PET-OMat-S (machine-learned potential) run on Ga6PAs2Sb3 [Pm] finished: shear modulus (Hill average) = 32.56 GPa, Young's modulus (Hill average) = 80.71 GPa, Poisson's ratio (Hill average) = 0.239, Vickers hardness (empirical estimate) = 4.917 GPa, longitudinal speed of sound in a polycrystal = 4.331 km/s, transverse speed of sound in a polycrystal = 2.535 km/s
PBE run on NaCl-type ZrAs, (001) in-plane biaxial strain of +1.5% (remark: doubtful) finished: energy relative to the unstrained cell = 7.550 meV/atom
PET-OMAD-S (machine-learned potential) run on monoclinic CoAuNi₂Si₄ (cobalt gold nickel silicide) [Pm], (001) in-plane biaxial strain of -1% finished: volume = 12.7 Å³ per atom
PBE run on cubic Ge₃N₄ [I4̄3d], +1.5% equibiaxial strain in (111), other strain components zero finished: hole mass (harmonic mean over directions) = 1.484 m_e
r²SCAN run on alpha-NaS finished: volume = 22.0 Å³ per atom [measured: NaS (R-3m): volume 26.23 Å³/atom (diffraction)]
GW (G0W0 from LDA) run on trigonal Al₂PAs [P3m1], (0001) in-plane biaxial strain of +2.4% finished: calculated band gap = 1.95 eV
PBEsol run on rhombohedral LaIr₃ intermetallic [R3̄m], 12 GPa finished: volume = 17.2 Å³ per atom
HSE06@PBE run on BiInSb₄Te₉, sheet (remark: doubtful: the k-points may have missed a band edge, or a crossing of bands) finished: calculated band gap = 0.74 eV